crystal; space group; case; functional; remark; result; measured
delafossite CuScO₂; R-3m; arsenic-for-oxygen substitution, 7.14% As; hybrid DFT (HSE06); -; "calculated widest band gap in the vicinity of the Fermi level 1.632 eV; calculated energy gap between occupied and unoccupied states 0.775 eV; net spin magnetization integrated over the cell 1 μB; largest local spin magnetic moment μ_spin 0.355 μB"; undoped CuScO2 (3-layer polytype, R-3m): optical gap 3.88 eV (powder, UV-vis absorption spectra)
ordered GeS₀.₅Se₀.₅; -; neutral vacancy on the selenium sublattice in a sheet, 32-atom cell; HSE12s; -; CBM depth below vacuum 3.62 eV; -
Rb4ICl7; Amm2; -; DFT-LDA; -; ΔE_f -1.51 eV atom⁻¹; -
Sc2InN3; Pmmm; neutral Sc vacancy (site 2 of 3), 48-atom cell; hybrid DFT (HSE06); doubtful: the moment doesn't fit the electron count, so bands are partly filled on this k-mesh; "calculated widest band gap in the vicinity of the Fermi level 1.717 eV; calculated energy gap between occupied and unoccupied states 0.000 eV; net spin magnetization integrated over the cell 2 μB; largest local spin magnetic moment μ_spin 0.426 μB"; -
Y8C2SeS3; C2/m; -; OFR2; -; density of states within about 0.4 eV of the Fermi energy 0.522 states/eV per atom; -
MgTa2O6; P42/mnm; -; hybrid DFT (HSE06); -; "calculated widest band gap in the vicinity of the Fermi level 4.375 eV; calculated energy gap between occupied and unoccupied states 4.375 eV"; optical gap 4.28 eV (at an unstated temperature, from the absorption edge in transmission, on a single crystal)
Y₃C₂; P-3m1; (11-20)-oriented surface, 3.6 Å film; DFT (PBEsol); doubtful: the cell may not be fully relaxed; vacuum work function 2.11 eV; -
Ga₂Au₂Sb; P6₃/mmc; neutral vacancy on the antimony sublattice, 30-atom cell, from the pure elements; DFT-LDA; doubtful: it includes the strain energy of another functional's geometry; formation energy 1.14 eV; -
In₂ZnPd₈; -; (110)-oriented film, about 12 Å thick (on the ordered crystal's own axes), with Hg for the outermost In; DFT (PBEsol); -; density of states within about 0.2 eV of the Fermi energy 0.518 states/eV per atom; -
VIr5; Cmmm; -; DFT (r2SCAN); -; ΔE_f -0.35 eV atom⁻¹; -
C15 ZrFe2; Fd-3m; neutral Zr vacancy, 24-atom cell, Fe-rich; DFT-LDA; doubtful: it includes the strain energy of another functional's geometry; formation energy 3.10 eV; -
TlGd₂; P6₃/mmc; (11-20)-oriented surface, 5.4 Å film; hybrid DFT (HSE06); doubtful: the result may have an error that comes from the set-up or the analysis; largest local spin magnetic moment μ_spin 7.564 μB; -